Computed values

PBE+U gives Ni₂CaO₄ (space group P2/c) an a of 5.901 Å, a b of 4.988 Å, a lattice constant c of 12.07 Å and a lattice angle β of the conventional cell of 115.3 °. r2SCAN meta-GGA gives CdPbS₂ (space group P3m1) (P = 2 GPa) an a of 4.125 Å, a lattice constant c of 7.781 Å, a density of 5.557 g/cm3, an average nearest-neighbour interatomic distance of 2.585 Å, a d_min(S–first shell) of 2.509 Å and a distance from S to its farthest first-shell neighbor of 2.745 Å. DFT (PBEsol) predicts that Rh2Co (space group Cm) (spins parallel) has an a of 9.553 Å, a b of 2.646 Å, a lattice constant c of 6.214 Å, a density of 11.55 g/cm3 and an average nearest-neighbour interatomic distance of 2.550 Å. r2SCAN meta-GGA predicts that VMo7 (space group P4/mmm) has an a of 4.431 Å, a lattice constant c of 6.271 Å, a density of 9.747 g/cm3 and an average nearest-neighbour interatomic distance of 2.710 Å. DFT (PBEsol) predicts that AlGaP₂ (space group P3m1) has an a of 3.846 Å, a lattice constant c of 6.333 Å, a density of 3.247 g/cm3, an average nearest-neighbour interatomic distance of 2.359 Å, a d_min(Ga–first shell) of 2.360 Å and a distance from Ga to its farthest first-shell neighbor of 2.364 Å. HSE06+D3 gives PN₂Cl₅ (space group P1) (P = 1.5 GPa) an a of 5.813 Å, a b of 5.843 Å, a lattice constant c of 6.083 Å, a density of 2.069 g/cm3, an average nearest-neighbour interatomic distance of 1.807 Å and a d_min(N–first shell) of 1.102 Å. DFT (PBEsol) predicts that MnCo2Ni8 (space group C2/m) has an a of 12.58 Å, a b of 3.477 Å, a lattice constant c of 5.486 Å, a density of 9.197 g/cm3, an average nearest-neighbour interatomic distance of 2.436 Å and a lattice angle β of the conventional cell of 104.9 °. Experimentally, unstrained Ta2O5 (phase not stated) has a density of 7.93 g/cm³ (298 K). DFT (PBEsol) gives Ta₂O₅ (space group Pmmn) (-1% uniaxial strain parallel to [100]) an a of 3.807 Å, a b of 13.09 Å, a lattice constant c of 3.868 Å, a density of 7.615 g/cm3, an average nearest-neighbour interatomic distance of 1.928 Å and a d_min(Ta–first shell) of 1.903 Å. r2SCAN meta-GGA gives Sn₃TiS₆Se₂ (space group R-3m) an a of 7.532 Å, a lattice constant c of 17.45 Å, a density of 4.383 g/cm3 and an average nearest-neighbour interatomic distance of 2.536 Å. r²SCAN+D3(BJ) gives Mo₂WS₂Se₂Te₂ (space group P3m1) (-2% biaxial strain parallel to (0001)) an a of 3.254 Å, a lattice constant c of 20.60 Å, a density of 7.501 g/cm3, an average nearest-neighbour interatomic distance of 2.539 Å, a d_min(Te–first shell) of 2.678 Å and a distance from Te to its farthest first-shell neighbor of 2.679 Å. r2SCAN meta-GGA gives Hf2ZrVMn2Si4 (space group Cm) (+2.4% uniaxial strain along [010]) an a of 9.473 Å, a b of 4.002 Å, a lattice constant c of 9.218 Å, a density of 7.814 g/cm3, an average nearest-neighbour interatomic distance of 2.439 Å and a d_min(Mn–first shell) of 2.236 Å. r²SCAN+D3(BJ) gives Ge3S4Te2 (space group P3m1) (+0.5% biaxial strain in the (0001) plane) an a of 3.472 Å, a density of 4.964 g/cm3, an average nearest-neighbour interatomic distance of 2.537 Å, a d_min(S–first shell) of 2.398 Å, a distance from S to its farthest first-shell neighbor of 2.431 Å and a strain perpendicular to the (0001) plane of -0.328 %. r2SCAN meta-GGA predicts that KAsSn2O6 (space group Amm2) (at 6 GPa) has an a of 7.960 Å, a b of 5.609 Å, a lattice constant c of 5.791 Å, a density of 5.746 g/cm3, an average nearest-neighbour interatomic distance of 2.032 Å and an avg. NN distance at the Sn site (6 neighbors) of 2.035 Å. As measured, InCuS2 (I-42d) has a = 5.523, c = 11.12 Å and a density of 4.75 g/cm³ (chalcopyrite). DFT (PBEsol) gives roquesite (InCuS₂) an a of 5.484 Å, a lattice constant c of 11.05 Å, a density of 4.845 g/cm3, an average nearest-neighbour interatomic distance of 2.334 Å, a d_min(Cu–first shell) of 2.284 Å and a distance from Cu to its farthest first-shell neighbor of 2.284 Å. r2SCAN meta-GGA predicts that Co₂Fe₂Mn₃ (space group R3m) (+0.5% biaxial strain parallel to (0001)) has an a of 2.437 Å, a lattice constant c of 41.68 Å, a density of 9.163 g/cm3, an average nearest-neighbour interatomic distance of 2.400 Å, a d_min(Fe–first shell) of 2.377 Å and a distance from Fe to its farthest first-shell neighbor of 2.482 Å. r2SCAN meta-GGA predicts that V2Fe3Ni3 (space group Pmmm) (remark: doubtful) has an a of 3.560 Å, a b of 3.611 Å, a lattice constant c of 7.138 Å, a density of 8.063 g/cm3 and an average nearest-neighbour interatomic distance of 2.502 Å. In experiments on unstrained SnS (orthorhombic, Pnma), the density is 5.08 g/cm³. r2SCAN meta-GGA predicts that β-SnS (space group Cmcm) (-2% biaxial strain in the (010) plane) has an a of 4.005 Å, a b of 11.94 Å, a lattice constant c of 4.007 Å, a density of 5.226 g/cm3, an average nearest-neighbour interatomic distance of 2.587 Å and a d_min(Sn–first shell) of 2.587 Å. r2SCAN meta-GGA gives AlAg₃CuTi (space group Amm2) an a of 4.574 Å, a b of 4.619 Å, a lattice constant c of 8.875 Å, a density of 8.183 g/cm3 and an average nearest-neighbour interatomic distance of 2.700 Å. r2SCAN meta-GGA predicts that W3Mo4 (space group Fmm2) (+0.8% uniaxial strain along [001]) has an a of 3.156 Å, a b of 4.464 Å, a lattice constant c of 31.54 Å, a density of 13.98 g/cm3, an average nearest-neighbour interatomic distance of 2.734 Å and a d_min(W–first shell) of 2.734 Å. Experimentally, Cs2O (R-3m) has a = 4.256, c = 18.99 Å (X-ray powder diffraction) and a density of 4.68 g/cm³. r2SCAN meta-GGA predicts that anti-CdCl2-type Cs₂O has an a of 4.206 Å, a lattice constant c of 20.17 Å, a density of 4.543 g/cm3, an average nearest-neighbour interatomic distance of 2.861 Å and a closest interatomic contact involving cesium of 2.861 Å. r2SCAN meta-GGA predicts that Bi₂GaBa₇O₂ (space group I4/mmm) has an a of 5.349 Å, a lattice constant c of 29.51 Å, a density of 5.825 g/cm3 and an average nearest-neighbour interatomic distance of 2.995 Å. r2SCAN meta-GGA gives Zr4Ru2NiGa (space group R-3m) an a of 4.630 Å, a lattice constant c of 22.68 Å, a density of 8.229 g/cm3, an average nearest-neighbour interatomic distance of 2.774 Å, a d_min(Ga–first shell) of 2.868 Å and a distance from Ga to its farthest first-shell neighbor of 3.258 Å. HSE06 hybrid DFT gives Ta₂SrO₆ (space group P4/mmm) (+2% biaxial strain parallel to (001)) an a of 4.007 Å, a lattice constant c of 7.881 Å, a density of 7.157 g/cm3, an average nearest-neighbour interatomic distance of 2.058 Å, a d_min(Ta–first shell) of 1.905 Å and a distance from Ta to its farthest first-shell neighbor of 2.036 Å. DFT (PBEsol) gives Cs2LiRuC6N6 (space group Fm-3m) an a of 10.67 Å, a density of 2.900 g/cm3 and an average nearest-neighbour interatomic distance of 1.618 Å. r2SCAN meta-GGA predicts that Mn₄WTi₅ (space group P4/mmm) (P = 8 GPa) has an a of 2.937 Å, a lattice constant c of 15.17 Å, a density of 8.162 g/cm3, an average nearest-neighbour interatomic distance of 2.536 Å, a d_min(Ti–first shell) of 2.487 Å and a distance from Ti to its farthest first-shell neighbor of 2.937 Å. DFT (PBEsol) predicts that CoAl₂Nb (space group I4/mmm) (moments aligned ferromagnetically) has an a of 3.807 Å, a lattice constant c of 7.885 Å, a density of 5.982 g/cm3 and an average nearest-neighbour interatomic distance of 2.692 Å. DFT (PBEsol) gives PtCo₂Fe₅ (space group R3m) (+3% biaxial strain parallel to (0001)) an a of 4.159 Å, a lattice constant c of 19.56 Å, a density of 10.07 g/cm3, an average nearest-neighbour interatomic distance of 2.377 Å, a d_min(Pt–first shell) of 2.519 Å and a distance from Pt to its farthest first-shell neighbor of 2.904 Å. r2SCAN meta-GGA predicts that AlAg₃F₈ (space group C222) (-1% uniaxial strain parallel to [100]) has an a of 5.508 Å, a b of 10.63 Å, a lattice constant c of 6.282 Å, a density of 4.539 g/cm3, an average nearest-neighbour interatomic distance of 1.946 Å and a d_min(F–first shell) of 1.789 Å. DFT (PBEsol) predicts that Al₄Co₅Ni (space group P4/mmm) (P = 5 GPa) has an a of 2.802 Å, a lattice constant c of 13.82 Å, a density of 7.060 g/cm3, an average nearest-neighbour interatomic distance of 2.407 Å and an avg. NN distance at the Ni site (8 neighbors) of 2.374 Å. DFT (PBEsol) gives Hf₂NbCr₃N₆ (space group P3m1) an a of 3.075 Å, a lattice constant c of 14.37 Å, a density of 9.736 g/cm3, an average nearest-neighbour interatomic distance of 2.116 Å, a d_min(Nb–first shell) of 2.198 Å and a distance from Nb to its farthest first-shell neighbor of 2.207 Å. r2SCAN meta-GGA gives TiSi₃NbC₅ (space group P3m1) an a of 3.183 Å, a lattice constant c of 13.31 Å, a density of 4.053 g/cm3, an average nearest-neighbour interatomic distance of 1.930 Å, a d_min(Nb–first shell) of 2.019 Å and a distance from Nb to its farthest first-shell neighbor of 2.172 Å. DFT (PBEsol) gives ZnCo₂Lu₃ (space group P4/mmm) an a of 3.243 Å, a lattice constant c of 10.12 Å, a density of 11.05 g/cm3 and an average nearest-neighbour interatomic distance of 2.803 Å.